Computed values

MnFe5Ni2 in #47
functional: MACE-MPA-0 (machine-learned potential)
remark: without LO-TO splitting
highest-frequency Γ mode without LO–TO splitting: 270 1/cm

Y5O in #166
functional: SevenNet-l3i5 (machine-learned potential)
Hill shear modulus: 14.48 GPa
modulus of elasticity (Hill average): 39.30 GPa
C11: 69.10 GPa
C12: 34.07 GPa
C13: 32.88 GPa
C33: 75.60 GPa

TaRu in #74
functional: BEEF-vdW
mean density of states in a window of roughly ±0.2 eV centred on EF: 0.650 states/eV per atom
avg. Fermi velocity vF: 4.089 10⁵ m/s

SrNi3O4 in Cmmm
functional: DFT (PBEsol)
softest optical mode frequency at q = 0 (negative if unstable): 23.23 1/cm

MgCu2SiS2Se2 in C2
functional: DFT (r2SCAN)
isotropic aggregate VS: 2.660 km s⁻¹
θD from elastic constants: 326.1 K

C3H3BrO2 in #36
functional: r2SCAN+D3(BJ)
50th-percentile optical transition energy: 8.753 eV

BeMg3Se2Te2 in #25
functional: DFT (r2SCAN)
remark: doubtful
hole effective mass mh* harmonically averaged over directions: 0.506 mₑ

C9H3Cl2NO2S in #15
functional: PET-OMAD-S+D3(BJ) (machine-learned potential)
mean atomic volume: 12.5 Å³/atom
expt.: volume 13.11 Å³/atom (120 K, diffraction)

HgSbP in #160
functional: DFT (PBEsol)
mean atomic volume: 24.7 Å³/atom

CN6O in Pnma, at 3 GPa
functional: rev-vdW-DF2
photon energy at which the absorption coefficient reaches 10 μm⁻¹: 3.451 eV
reflectance (589 nm): 14.76 %
n(589 nm): 2.247
extinction coefficient at 589 nm: 0.000
n(193 nm): 1.427
extinction coefficient at 193 nm: 1.714

HgS in #119
functional: r2SCAN+SOC
remark: doubtful: so small a gap may close between the k-points
calculated VBM–CBM gap: 0.04 eV
expt.: HgS (phase not stated): band gap 2.0 eV (pigment vermilion)

SrAuBi in P63/mmc
functional: vdW-DF3-opt2
mean atomic volume: 29.4 Å³/atom
expt.: volume 28.80 Å³/atom (diffraction)

TiCr2NbO8 in C222
functional: DFT (PBEsol)
mean atomic volume: 11.3 Å³/atom

Kr in #225
functional: rVV10
photon energy at which the absorption coefficient reaches 10 μm⁻¹: 7.477 eV
reflectance (589 nm): 4.566 %
n(589 nm): 1.544
extinction coefficient at 589 nm: 0.000
n(193 nm): 1.754
extinction coefficient at 193 nm: 0.000
expt.: Kr (solid, Fm-3m): refractive index 1.346 (at 546.1 nm, solid at the triple point)

Fe4C2AsSe in #187
functional: hybrid DFT (HSE06)
remark: doubtful: it relaxed to a cell whose proportions differ from the given one's by over 8%
calculated VBM–CBM gap: 0.00 eV

face-centered cubic Rh, (110)-plane biaxial strain: +2%, cell clamped out of plane
functional: HISS
calculated VBM–CBM gap: 0.00 eV
expt.: unstrained Rh (Fm-3m): band gap 0 eV (a metal, no gap)

Rb2CaMgSb2 in #115
functional: hybrid DFT (HSE06)
effective mass of electrons: 0.17 mₑ

Ca2Pt2GaSn3 in #8, under an applied pressure of 0.5 GPa
functional: v2-sregTM
mean density of states in a window of roughly ±0.2 eV centred on EF: 0.316 states/eV per atom

CdPb4S5 in #139, uniaxial strain ε = -1% along [100]
functional: DFT (PBEsol)
mean atomic volume: 24.6 Å³/atom

TaIr3Al2 in #123, under an applied pressure of 20 GPa
functional: HSE12s+SOC
calculated VBM–CBM gap: 0.00 eV

HfNbS2Te2 in #156
functional: HSE03
calculated VBM–CBM gap: 0.00 eV

BaLa2Fe in #166
functional: PET-OMat-S (machine-learned potential)
C44: 5.22 GPa
Poisson's ratio νH in the Hill approximation: 0.325
longitudinal sound velocity vl (polycrystalline): 2.306 km s⁻¹
isotropic aggregate VS: 1.175 km s⁻¹
θD from elastic constants: 117.8 K

PtGe in #194
functional: MS2
mean atomic volume: 16.8 Å³/atom
expt.: PtGe (Pnma): volume 16.14 Å³/atom (diffraction)

Au2GaPb2 in Cmc21, -2.25% uniaxial strain along [100], other dimensions held
functional: hybrid DFT (HSE06)
calculated VBM–CBM gap: 0.00 eV

Ca2Pd3AgIn4 in P-4m2
functional: TM
remark: doubtful: it includes the strain energy of another functional's geometry
E_form: -0.44 eV/atom

MoPt in #51
functional: PBEsol+DMFT
max. long-lived d moment (PM state): 0.082 μB
largest instantaneous d-shell moment m_inst: 1.755 μB
quasiparticle mass renormalisation: 1.084

Nb4Cd3 in #139
functional: PET-OMat-S (machine-learned potential)
C44: 45.66 GPa
Poisson's ratio νH in the Hill approximation: 0.343

Ba7FeBi2O2 in I4/mmm
functional: MACE-MPA-0 (machine-learned potential)
C44: 9.79 GPa
Poisson's ratio νH in the Hill approximation: 0.276
longitudinal sound velocity vl (polycrystalline): 2.694 km s⁻¹
isotropic aggregate VS: 1.499 km s⁻¹
θD from elastic constants: 149.8 K

Rb3SbTe4 in #217
functional: DFT (PBEsol)
bulk modulus B: 16 GPa

Ga2Se3 in P61, +0.5% biaxial strain in the (10-10) plane
functional: DFT (r2SCAN)
calculated direct gap Eg,dir: 1.401 eV
expt.: unstrained Ga2Se3 (α, sphalerite, F-43m): smallest direct gap 2.1 eV

CrPtGa in #156
functional: DFT (r2SCAN)
mean atomic volume: 15.0 Å³/atom

LaZn3Al in I4mm
functional: DFT (PBEsol)
mean atomic volume: 19.2 Å³/atom